Computed values

Crystal & Symmetry & System & lab value & Theory & Result \\
\hline
Al1 Li2 Zn1 & Pmma & 2 + 2 superlattice & - & PBE+D4 & E$_{form}$ -0.20 eV atom⁻¹ \\
Al1 B1 N2 & P3m1 & -1.5% uniaxial strain along [1-100] & - & PBE+D4 & hole effective mass m$_{h}$* harmonically averaged over directions 0.843 m₀; ΔE vs. the undeformed cell 2.118 meV per atom; axial stress under uniaxial loading (tensile positive) -5.607 GPa \\
As1 W1 & I4$_{1}$md & - & - & PET-OMAD-S (machine-learned potential) & average volume per atom 16.0 Å³ per atom \\
rock salt HfN & - & -2.4% biaxial strain in the (110) plane & - & PBE+SOC & N(E) within ~0.2 eV of E$_{F}$ 0.283 states/eV per atom; Fermi-surface average of v$_{F}$ 11.04 10⁵ m/s \\
Al3PN2 & I-4m2 & - & - & PET-OMat-S (machine-learned potential) & modulus of rigidity (Hill average) 74.01 GPa; isotropic Young's modulus in the Voigt–Reuss–Hill (VRH) scheme 188.7 GPa; elastic tensor component C$_{11}$ 239.2 GPa; elastic tensor component C$_{12}$ 65.68 GPa; elastic tensor component C$_{13}$ 115.4 GPa; elastic tensor component C$_{33}$ 184.5 GPa \\
B2 Ga1 N2 P1 & I$\bar{4}$m2 & +2.4% biaxial strain in the (001) plane & - & GGA-PBEsol & longitudinal sound velocity v$_{l}$ (polycrystalline) 9.618 km/s; polycrystalline transverse sound velocity 5.989 km/s; Debye characteristic temperature from elastic data 916.6 K \\
In4Sb3N & P-43m & - & - & PET-OMAD-S (machine-learned potential) & mixing energy relative to InSb and InN in the F$\bar{4}$3m structure 157.0 meV per atom \\
As1 Bi1 Y2 & P4/mmm & - & - & GGA-PBEsol & B$_{0}$ 69 GPa \\
rosiaite-type PbSb$_{2}$O$_{6}$ & - & at 6 GPa & PbSb2O6 (P-31m) at ambient pressure: band gap = 3.54 eV (powder, UV-vis diffuse reflectance) & HSE & calculated bandgap energy 3.00 eV \\
AlB2-type MgB2 & P6/mmm & - & band gap = 0 eV (a metal, no gap) & revPBE & calculated bandgap energy 0.00 eV \\
ordered Ta$_{0.5}$Nb$_{0.5}$Al & Fm$\bar{3}$m & on the lattice of TaNbMo2 & - & GGA-PBEsol & average nearest-neighbor distance 2.767 Å; avg. NN distance at the Al site (8 neighbors) 2.767 Å \\
Cd1 Mg2 & Cmcm & - & - & GGA-PBEsol & N(E) within ~0.4 eV of E$_{F}$ 0.288 states/eV per atom; frequency of the highest optical mode at Γ in the computed cell 256.8 cm⁻¹; mixing energy relative to Cd and Mg in the P63/mmc structure -90.76 meV per atom \\